* YZrCu2Ga2 (P-6m2), (11-20)-oriented surface, t_film = 4.2 Å: DFT (r2SCAN) surface energy 1.69 J/m2
* Ca4ZnO5 (I4): hybrid DFT (HSE06) volume 13.1 Å³/atom
* BeCd4Se2S3 (C2): DFT-PBEsol hole mass (harmonic mean over directions) 0.282 m_e, shear modulus (Hill average) 21.83 GPa, Young's modulus (Hill average) 58.67 GPa, highest zone-centre vibration of the computed cell 522.5 cm⁻¹, energy of mixing from BeCd4Se5 and BeCd4S5 in the I-4 structure 4.266 meV/atom, Poisson's ratio (Hill average) 0.344
* Ba3Sr5S8 (Amm2): MACE-MPA-0 (machine-learned potential) transverse speed of sound in a polycrystal 2.474 km/s, elastic Debye temperature 263.6 K
* Pd2AuBi (Fm-3m), (110)-oriented surface, t_film = 7.0 Å: r2SCAN+SOC computed band gap 0.00 eV
* 2H-YCuO2 (P6_3/mmc), (11-20)-oriented surface, t_film = 5.3 Å: hybrid DFT (HSE06) electron affinity 1.53 eV
* Sc4FeRh3 (I4/mmm), neutral scandium on the rhodium site (site 2 of 2), 32-atom supercell: DFT (r2SCAN) (remark: doubtful: the average over energy may be far from the value at the Fermi level itself, and can even change the other way) density of states within about 0.4 eV of the Fermi level 0.403 states/eV per atom
* delta-Pd2Al3, calcium atom occupying a palladium lattice site, 1/18 substitution: hybrid DFT (HSE06) substitution energy 4.13 eV
* Ti3Nb2Al2 (R-3m), (10-11) surface, 7.6 Å film: hybrid DFT (HSE06) (remark: doubtful: it includes the strain energy of another functional's geometry) surface energy 2.41 J/m2
* Ag3Al5 (P2/m), neutral Ag vacancy (next to 6 Ag and 6 Al), 32-atom cell: optB88-vdW density of states within about 0.4 eV of the Fermi level 0.314 states/eV per atom
* Nb3S4 (P6_3/m), nickel atom occupying a niobium lattice site, 1/12 substitution: DFT (r2SCAN) density of states within about 0.4 eV of the Fermi level 0.401 states/eV per atom
* Cr2Hf2C3 (C2/m), (001)-oriented surface, t_film = 4.8 Å: hybrid DFT (HSE06) (remark: doubtful: it includes the strain energy of another functional's geometry) surface energy 1.87 J/m2
* PbGe2F6 (C2/m): DFT-PBEsol volume 16.9 Å³/atom
* La8AsTe4S3 (R-3m), neutral As-on-S antisite, 32-atom cell: DFT (LDA) density of states within about 0.4 eV of the Fermi level 0.420 states/eV per atom
* Ni2SiO4 (Fd-3m): SCAN+rVV10 largest spin moment on one atom 1.674 μB; vs lab value: Ni2SiO4 (Pnma): ordered moment 2.08 μB (for Ni, 2 K, neutron powder diffraction)
* Ir2In3 (P-3m1), (0001)-oriented surface, t_film = 5.5 Å: DFT-PBEsol work function 4.61 eV
* MgMoN2 (P63/mmc), Zn substituting for Mo, 1 in 8: AK13 (remark: doubtful: the moment doesn't fit the electron count, so bands are partly filled on this k-mesh) net spin moment of the cell 2.127 μB, largest spin moment on one atom 0.612 μB
* Ag2BiSbSe4 (Imma), As substituting for Se (next to 3 Ag, 1 Bi and 2 Sb), 1 in 16: hybrid DFT (HSE06) computed widest gap near the Fermi level 0.421 eV, computed gap between filled and empty levels 0.000 eV
* Pt4Pd4Bi (I4/mmm), (100)-oriented surface, t_film = 16.9 Å: rev-vdW-DF2 density of states within about 0.2 eV of the Fermi level 1.183 states/eV per atom
* Sc5Bi4Se, (001) film, about 15 Å thick (on the ordered crystal's own axes), with As for the outermost Bi: hybrid DFT (HSE06) work function 3.44 eV
* Co2Ni2PdPt5Cu6 (P1): DFT-PBEsol density of states within about 0.4 eV of the Fermi level 1.011 states/eV per atom, spin polarisation near the Fermi level -30.54 %, largest spin moment on one atom 1.766 μB, energy of mixing from Co2Ni3Pt5Cu6 and Co2Pd3Pt5Cu6 in the P1 structure 11.36 meV/atom
* Ru5Si3 (Pbam), cobalt atom occupying a ruthenium lattice site (next to 7 Ru and 6 Si), 1/20 substitution: r2SCAN-L density of states within about 0.4 eV of the Fermi level 0.751 states/eV per atom
* LaHfSbO6 (P312), (11-20) surface, 8.1 Å film: DFT-PBEsol surface energy 1.31 J/m2
* Ti6Ir7Al16 (Fm-3m): DFT-PBEsol density of states within about 0.4 eV of the Fermi level 0.551 states/eV per atom
* KCuS (P6_3/mmc), neutral native copper interstitial, 24-atom supercell: DFT (LDA) (remark: doubtful) net spin moment of the cell 0.073 μB, largest spin moment on one atom 0.012 μB
* Zr4Se3S (C2): HSE03 (remark: doubtful: it includes the strain energy of another functional's geometry) energy of mixing from ZrS and ZrSe in the I41md structure 16.01 meV/atom
* MgScNO (P4/mmm), neutral Mg vacancy, 32-atom cell: DFT-PBEsol computed widest gap near the Fermi level 0.993 eV, computed gap between filled and empty levels 0.000 eV
* Mn3Co5Ni2 (P4/mmm), (110) surface, 3.4 Å film: PBEsol+SOC (remark: not the ground state) net magnetic moment 2.14 μB/atom
* Pt7Ni2 (P-31m): DFT-PBEsol elastic constant C13 193.4 GPa, elastic constant C33 405.7 GPa, elastic constant C44 77.95 GPa, largest spin moment on one atom 0.861 μB, Poisson's ratio (Hill average) 0.348, longitudinal speed of sound in a polycrystal 4.501 km/s
* TiV2WN2 (Imm2), (100) surface, 5.9 Å film: DFT (r2SCAN) surface energy 2.22 J/m2
* SrCu3Si2 (P6_3/mmc), germanium atom occupying a silicon lattice site, 1/12 substitution: hybrid DFT (HSE06) density of states within about 0.4 eV of the Fermi level 0.337 states/eV per atom
* SrH2S2 (P-3m1), neutral Sr vacancy, 45-atom cell, from the pure elements: optB88-vdW (remark: doubtful: it includes the strain energy of another functional's geometry) formation energy 7.80 eV